Mg₂Al₂Se₄S (space group P-3m1) / DD-RSH-CAM with spin-orbit coupling / offset of the lowest direct gap above the band gap calculated with DD-RSH-CAM: 0.00 eV
pyrochlore Y₂Mn₂O₇ / r2SCAN+rVV10 / magnetic moment: 0.5 μB/atom; vs experiment: saturation moment per atom 0.4818 μB (powder, 5 K, magnetization versus field)